Computed values

Within HSE06@PBE, orthorhombic BaPbO3 (uniaxial strain ε = +1% along [100]) (remark: doubtful: the k-points may have missed a band edge, or a crossing of bands) is found to have a calculated band gap of 0.5 eV. Within HSE06@PBE, B2 RbCl is found to have a calculated band gap of 6.4 eV. In the lab, RbCl (Fm-3m) shows a band gap of 8.29 eV. MoO3-II (P21/m) was studied in DFT (LDA), where its calculated band gap equals 1.3 eV. In experiments on MoO3 (orthorhombic, Pnma), the band gap is 3.03 eV (powder, UV-vis diffuse reflectance). Within DFT-PBEsol, MoCoAl2 (P4/mmm) is found to have a calculated band gap of 0.0 eV. ordered Sn0.625Ge0.375O (P4mm, No. 99) (ordered P4mm structure with 33% unlike-atom pairs) was studied in HSE06@PBE, where its calculated band gap equals 1.3 eV. Within DFT-PBE, GaTaC2 (P63mc, No. 186) (constrained to the GaVC2 lattice) is found to have a calculated band gap of 0.5 eV. H4MgO2Cl2 (C2/m, No. 12) was studied in AM05, where its calculated band gap equals 5.5 eV. Within AM05, LuAl3O6 (R3, No. 146) is found to have a calculated band gap of 4.8 eV. Within PBE0@PBE, zinc-blende ZnS (ε_biax = -0.5% in the (111) plane) is found to have a calculated band gap of 4.1 eV. As measured, ZnS (sphalerite, F-43m) has a band gap of 3.8 eV (p-type). ordered CdS0.6Te0.4 (I-4m2, No. 119) was studied in DFT-HSE06, where its calculated band gap equals 1.3 eV. In the lab, CdS0.6Te0.4 (alloy) shows an optical gap of 1.54 eV (film, direct allowed transition, Tauc plot). Within DFT-PBE, Ge3Si7 (Cm) (+2% biaxial strain in the (100) plane, other dimensions held) is found to have a calculated band gap of 0.5 eV. As measured, Si0.7Ge0.3 (alloy, amorphous) has an optical gap of 1.55 eV (film, hydrogenated (a-Si1-xGex:H), glow discharge). Within DFT-r2SCAN, CdZn3O4 (Cm) (at 12 GPa) is found to have a calculated band gap of 0.8 eV. As measured, CdZn3O4 (alloy, P63mc) has a band gap of 2.46 eV (film, near-band-edge luminescence). Within DFT-PBE, PdNiGe2 (P21/m) (-0.5% biaxial strain in the (001) plane) is found to have a calculated band gap of 0.0 eV. Ag6InSn (P4/mmm, No. 123) (-4.5% biaxial (001) strain at constant perpendicular cell length) was studied in DFT-r2SCAN, where its calculated band gap equals 0.0 eV. Within PBE0, Bi4Ti3O12 (C2/m, No. 12) is found to have a calculated band gap of 3.9 eV. When Bi4Ti3O12 (phase not stated) is measured, the band gap is 2.9 eV (photocatalyst sample). Within DFT-HSE06, TiSiC2 (P3m1, No. 156) (uniaxial strain ε = -1% along [0001]) is found to have a calculated band gap of 1.7 eV. Ag3CuNi2Sn2 (Pm) was studied in DFT-PBE, where its calculated band gap equals 0.0 eV. PbBrI (P3m1, No. 156) (+1.6% biaxial (0001) strain at constant perpendicular cell length) was studied in GW (G₀W₀@PBE), where its calculated band gap equals 3.4 eV. Within HSEsol, ordered In0.5Ga0.5Sb (P3m1, No. 156) (uniaxial strain ε = +2% along [11-20]) (remark: doubtful: the step to a band edge, which was taken from another method's bands, may not hold here) is found to have a calculated band gap of 0.0 eV. Experimentally, unstrained In0.5Ga0.5Sb (alloy, F-43m) has a band gap of 0.34 eV. Within DFT-PBEsol, GdNi2Si3 (P6/mmm, No. 191) is found to have a calculated band gap of 0.0 eV. Within rSCAN, Mn6Ga2CN (P4/mmm) is found to have a calculated band gap of 0.0 eV. NiAl (R-3m, No. 166) (starting from the CuPt-type structure) was studied in AM05, where its calculated band gap equals 0.0 eV. Experimentally, NiAl (CsCl structure, Pm-3m) has a band gap of 0 eV (metallic, no gap). cubic perovskite BaTiO3 (ε_biax = +1.6% in the (001) plane) was studied in GLLB-SC, where its calculated band gap equals 3.6 eV. Experimentally, unstrained BaTiO3 (Pm-3m) has a band gap of 3.41 eV (thermal gap from high-temperature equilibrium conductivity (above 600 C), conductivity minimum vs PO2). Within DFT-r2SCAN, Ag2Na2Cl3Br (Pmm2, No. 25) is found to have a calculated band gap of 2.7 eV. Within HSE06@PBE, CsPbBr3 (I4/mcm, No. 140) is found to have a calculated band gap of 2.3 eV. A free-standing 2D crystal of HfSnS4 was studied in DFT-HSE06, where its calculated band gap equals 1.2 eV. CdSnP2 (P3m1) was studied in PBE+D3(BJ), where its calculated band gap equals 0.0 eV. Experiment gives CdSnP2 (I-42d) a band gap of 1.17 eV. Within GW (G₀W₀@PBE), LaAlInN3 (P3m1, No. 156) is found to have a calculated band gap of 1.0 eV. CaTaFe4 (F-43m, No. 216) (ε_biax = +3% in the (001) plane) was studied in DFT-PBEsol, where its calculated band gap equals 0.0 eV. SrSnO3 (Imma) was studied in TPSS, where its calculated band gap equals 1.8 eV. Experiment gives SrSnO3 (Pnma) a band gap of 4.16 eV. Within HSE06@PBE, CuPt-ordered InAlP2 (R3m) (+0.75% uniaxial strain along [11-20]) is found to have a calculated band gap of 2.1 eV. In experiments on Al0.5In0.5P (alloy, F-43m), the smallest direct gap is 2.61 eV (film, 6e+17 carriers per cm³, p-type cladding layer in laser structure, photoreflectance). Within LDA (VWN), InSbSe2Te (R3m, No. 160) is found to have a calculated band gap of 0.2 eV.